We ran vdW-DF3-opt2 on Ta$_3$Mo$_2$Se$_2$ [I4/mmm] and found that its heat of formation is -0.41 eV per atom.
When Pb$_2$InNb$_3$O$_{10}$ [Pmc2$_1$] is calculated with DFT-r2SCAN, the heat of formation is -2.33 eV per atom.
We ran DFT-r2SCAN on lanthanum nickel carbide [Amm2] and found that its V/N is 13.9 Å^3/atom.
When MgIn$_2$SnP$_4$ [P-42m] is calculated with r²SCAN+rVV10 with independent particles and r²SCAN+rVV10's gap, at long wavelengths, the zero-frequency birefringence at the independent-particle level is 0.006 and the index of refraction n(λ → ∞) at the independent-particle level is 3.07.
We ran r²SCAN+rVV10 on smirnite (Bi$_2$O$_2$(TeO$_3$)) (remark: without LO-TO splitting) and found that its highest optical phonon frequency at Γ is 766 cm^-1. Experimentally, Bi2O2(TeO3) (Aem2) has a highest zone-centre phonon of 762 cm⁻¹ (nanostructure, 20 nm, Raman).
When AsPO$_4$ [Cc] is calculated with DFT-r2SCAN, the ρ is 3.55 g/cm3, the energy relative to competing phases is 21 meV per atom and the cohesive energy of the solid is 4.79 eV per atom.
We ran DFT-r2SCAN on ZrNiPd$_2$ [I4/mmm] and found that its ρ is 9.94 g/cm3, its energy relative to competing phases is 108 meV per atom, its cohesive energy of the solid is 5.24 eV per atom and its total density of states (TDOS) at E$_F$ is 0.42 per eV per atom.
When PtTiS4 [P-3m1] is calculated with r²SCAN+D4, the V/N is 19.5 Å^3/atom.
We ran DFT-r2SCAN on K$_2$TeF$_6$ [P-3] and found that its net magnetization is 0.00 μB/atom.
When Mg$_2$Ru$_2$Al [I4/mmm] is calculated with r²SCAN, from the optical spectrum, the Drude plasma frequency is 4.68 eV.
We ran DFT-r2SCAN on MgGa$_2$ [P6$_3$/mmc] and found that its heat of formation is -0.15 eV per atom. In the lab, MgGa2 (phase not stated) shows a formation enthalpy of -34.2 kJ/mol (referred to solid Mg and solid Ga).
We ran DFT-PBEsol on sodium tetrafluoroaluminate [C2] and found that its ρ is 2.55 g/cm3.
We ran DFT-PBE on Ti$_3$W$_2$NiSi$_3$ [Amm2] and found that its net magnetization is 0.00 μB/atom.
When La$_3$Yb [I4/mmm] is calculated with DFT-r2SCAN, the net magnetization is 0.00 μB/atom.
We ran DFT-PBEsol on Pt2Be2Si [P-3m1] and found that its heat of formation is -0.46 eV per atom.
When RbKPtBi$_2$ [Cmcm] is calculated with r²SCAN+rVV10, the heat of formation is -0.44 eV per atom.